Calculated properties

When Y3Zn2CdIn6 in C2/m (+1% uniaxial strain along [010]) is calculated with PET-OMAD-S (machine-learned potential), the lowest q = 0 optical phonon frequency ν_opt (minus sign if imaginary) is 34.67 cm⁻¹.
When Sr2AgAuO4 in C2/m is calculated with r2SCAN+D4 (remark: doubtful), the εs is 16.1.
When Cs2AuCl in Fm-3m is calculated with HSEsol, the calculated Eg^dir is 3.829 eV, the shear modulus (VRH average) is 9.01 GPa, the E_VRH is 22.54 GPa, the second-order elastic constant C11 is 30.27 GPa, the second-order elastic constant C12 is 7.56 GPa and the second-order elastic constant C44 is 7.71 GPa.
When AgGeSiP3 in Cm is calculated with optB88-vdW, the density of states within about 0.2 eV of the Fermi energy is 0.092 states/eV per atom.
When BaLuO6Cl in P312 is calculated with r2SCAN+D4 (remark: without LO-TO splitting), the highest phonon wavenumber at q = 0 (without LO–TO splitting) is 685 cm⁻¹.
When RuSF in P3m1 is calculated with r2SCAN+rVV10, the density of states within about 0.2 eV of the Fermi energy is 0.469 states/eV per atom, the avg. Fermi velocity vF is 1.468 10⁵ m/s, the DOS spin polarization near EF is -48.04 % and the largest local spin magnetic moment μ_spin is 0.564 μ_B.
When Zn4SnSiO8 in I-4 is calculated with LDA (remark: doubtful: it includes the strain energy of another functional's geometry), the ΔE_mix vs. I-42d Zn2SiO4 and I-42d Zn2SnO4 is 29.95 meV per atom.
When CoPd5 in Cmmm is calculated with r2SCAN, the density of states within about 0.2 eV of the Fermi energy is 0.972 states/eV per atom, the DOS spin polarization near EF is -45.95 % and the largest local spin magnetic moment μ_spin is 2.369 μ_B.
When MgTe in R3m is calculated with PBEsol, the atomic volume is 33.4 Å^3/atom. Experimentally, MgTe (P63mc) has a volume of 33.00 Å³/atom (diffraction).
We ran HSE06 on Pt2NiAl3 in R3m (remark: without LO-TO splitting) and found that its highest phonon wavenumber at q = 0 (without LO–TO splitting) is 329 cm⁻¹.
We ran PBEsol on CsCl-type RhIn in Pm-3m (-2% biaxial strain in the (001) plane) and found that its calculated electronic band gap is 0.00 eV.
We ran PET-OMat-S (machine-learned potential) on ZnO in R3m (+3% uniaxial strain along [0001]) and found that its elastic strain energy is 5.281 meV per atom and its axial stress under uniaxial loading (tensile positive) is 4.761 GPa.
When CaPdGa6 in P4/mmm (on the lattice of CaPdAl6) is calculated with r2SCAN, the calculated electronic band gap is 0.00 eV.
When K2AuI in Fm-3m is calculated with SCAN+rVV10, the formation energy per atom is -1.05 eV/atom.
We ran vdW-DF3-opt2 on ε-InSe in P-6m2 and found that its atomic volume is 29.6 Å^3/atom.
We ran HSE06 on PbSiS2Se2 in C2 and found that its atomic volume is 29.2 Å^3/atom.